Formula	Space group	Theory	Result	experiment
SrCu$_{2}$O$_{2}$	I4$_{1}$/amd	hybrid DFT (HSE06)	lattice constant a 5.498 Å; lattice constant c 9.792 Å	a = 5.469, c = 9.826 Å (powder)
zircon-type terbium vanadate	-	rVV10	lattice constant a 7.220 Å; lattice constant c 6.373 Å	a = 7.15, c = 6.31 Å (diffraction)
lacunar spinel GaMo$_{4}$S$_{8}$	F$\bar{4}$3m	BEEF-vdW	lattice constant a 9.859 Å	a = 9.74 Å (diffraction)
antifluorite diberyllium boride	-	HSEsol	lattice constant a 4.548 Å	a = 4.67 Å (diffraction)
CrB-type HfPt	-	HSEsol	lattice constant a 3.311 Å; lattice constant b 10.293 Å; lattice constant c 4.276 Å	-
GdRu$_{2}$	P6$_{3}$/mmc	rev-vdW-DF2	lattice constant a 5.237 Å; lattice constant c 8.959 Å	a = 5.271, c = 8.904 Å (MgZn2 type)
Ag$_{2}$MoI$_{4}$O$_{14}$	C2/c	BLYP	lattice constant a 13.204 Å; lattice constant b 6.067 Å; lattice constant c 18.267 Å; cell angle β 97.51 degrees	-
L12-ordered Mn$_{3}$Ir	-	vdW-DF2	lattice constant a 3.777 Å	a = 3.82 Å (cubic, paramagnetic state)